CaMg2Bi2 (space group P-3m1) | r2SCANh | volume per atom: 30.0 Å³/atom; vs experiment: volume = 29.76 Å³/atom (diffraction)
Ag7PbP3S12 (space group P21/c) | r2SCAN+D3 | volume per atom: 21.2 Å³/atom; vs experiment: volume = 21.37 Å³/atom (293 K, diffraction)
9R-BaRuO3 | AM05 | volume per atom: 13.5 Å³/atom; vs experiment: volume = 13.78 Å³/atom (diffraction)
LaAl (space group Cmcm) | optB88-vdW | volume per atom: 26.4 Å³/atom
wurtzite MgTe (space group P63mc) | vdW-DF2 | volume per atom: 35.9 Å³/atom; vs experiment: volume = 32.42 Å³/atom (diffraction)
γ-CuTi-type ZrAg | vdW-DF3-opt2 | volume per atom: 19.7 Å³/atom; vs experiment: volume = 19.85 Å³/atom (diffraction)
C-type Lu2O3 | RPBE | volume per atom: 14.6 Å³/atom; vs experiment: volume = 14.04 Å³/atom (diffraction)
Tl2SnS3 (space group C2/m) | r2SCANh | volume per atom: 28.3 Å³/atom; vs experiment: volume = 27.15 Å³/atom (diffraction)
LaTe3 (space group Cmcm) | MS2 | volume per atom: 32.1 Å³/atom
Heusler Ru2HfSn (space group Fm-3m) | RPBE | volume per atom: 17.1 Å³/atom
cubic La2O3 (space group Ia-3) | vdW-DF2 | volume per atom: 19.6 Å³/atom; vs experiment: volume = 18.62 Å³/atom (diffraction)
wurtzite-derived BeSiN2 | AM05 | volume per atom: 8.3 Å³/atom; vs experiment: volume = 8.36 Å³/atom (diffraction)
InF3 (space group R-3c) | BLYP | volume per atom: 17.3 Å³/atom; vs experiment: volume = 15.19 Å³/atom (diffraction)
antifluorite Na2S (space group Fm-3m) | DFT (r2SCAN) | volume per atom: 23.0 Å³/atom; vs experiment: volume = 23.39 Å³/atom (diffraction)
olivine LiMgPO4 | r2SCAN+D4 | volume per atom: 9.8 Å³/atom; vs experiment: volume = 10.05 Å³/atom (diffraction)
perovskite KZnF3 (space group Pm-3m) | r2SCAN0 | volume per atom: 13.0 Å³/atom; vs experiment: volume = 13.29 Å³/atom (diffraction)
hexagonal Pr2O3 | revPBE | volume per atom: 16.6 Å³/atom; vs experiment: Pr2O3 (P321): volume = 15.40 Å³/atom (diffraction)
TlBiS2 (space group R-3m) | LAK | volume per atom: 29.2 Å³/atom; vs experiment: volume = 26.59 Å³/atom (295 K, diffraction)
La3LuSe6 (space group Pnnm) | SCAN | volume per atom: 27.3 Å³/atom; vs experiment: volume = 26.68 Å³/atom (193 K, diffraction)
K2CuNbS4 (space group Fddd) | r2SCANh | volume per atom: 26.6 Å³/atom; vs experiment: volume = 26.50 Å³/atom (diffraction)
CuCrO2 (space group R-3m) | LAK | volume per atom: 11.4 Å³/atom; vs experiment: volume = 10.91 Å³/atom (diffraction)
B2 CsI | AM05 | volume per atom: 49.2 Å³/atom; vs experiment: volume = 47.62 Å³/atom (diffraction)
MoOCl2 (space group C2/m) | hybrid DFT (HSE06) | volume per atom: 22.3 Å³/atom
rock-salt CaTe (space group Fm-3m) | BEEF-vdW | volume per atom: 33.6 Å³/atom; vs experiment: volume = 31.93 Å³/atom (diffraction)